First-principles data

DFT (LDA) predicts that Pb2SnGe [P-4m2] has a ΘD (elastic) of 156.4 K.
DFT-PBEsol predicts that a 2D sheet of Mo2S4SeTeW (strained +1.5% along both in-plane axes) (remark: doubtful) has a conduction band minimum below the vacuum level of 3.83 eV.
DFT-PBEsol predicts that GeSi5N8 [Pm] (-1.2% biaxial strain in the (100) plane) has a computed Eg (direct) of 4.276 eV.
PET-OMat-S (machine-learned potential) predicts that 312 MAX phase C2GeTi3 has a heat of formation of -0.89 eV atom⁻¹.
WC gives a sheet of TiSeTe (on the lattice of MoSeTe) a density of states within about 0.2 eV of the Fermi energy of 0.830 states/eV per atom.
DFT-PBEsol gives Ru7Rh3 [P-6m2] a density of states within about 0.2 eV of the Fermi energy of 0.975 states/eV per atom.
PET-OMat-S (machine-learned potential) predicts that P4Sn3 [P6_3/m, hexagonal] has a cell volume per atom of 30.0 Å3/atom.
PET-MAD-S 1.6 (machine-learned potential) gives GeN8Si2Sn3 [Pm, monoclinic] (remark: without LO-TO splitting) a maximum zone-center phonon frequency (no LO-TO splitting) of 907 cm^-1.
DFT-PBEsol gives GeIn2O7Si [Cm, monoclinic] a unit-cell parameter a of 6.600 Å, a b of 8.771 Å, a unit cell dimension c of 4.848 Å, a D_calc of 5.352 g/cm3, an average nearest-neighbor distance ⟨dNN⟩ of 1.764 Å and an angle β between the conventional lattice vectors a and c of 102.0 °.
Experimentally, Zn0.75Mg0.25S (alloy, P63mc) has a band gap of 3.95 eV (film, 300 K, optical transmission). HSE06@PBE predicts that MgZn3S4 [Pm] (Pm order with 42% unlike pairs) has a computed Eg of 3.59 eV.
DFT-PBE predicts that Al6N5P [Cm] (-2% biaxial strain in the (001) plane) has a cell volume per atom of 11.7 Å3/atom.
DFT-r2SCAN predicts that CrLaO6Te [P-31c, trigonal] (+0.75% axial strain in the [11-20] direction) has a unit cell dimension c of 10.38 Å, a D_calc of 5.705 g/cm3, an average nearest-neighbor distance ⟨dNN⟩ of 1.994 Å, a shortest La–neighbor distance in the first coordination shell of 2.448 Å, a longest La bond length in the first coordination shell of 2.451 Å and a mean lateral strain ε_lat of -0.277 %.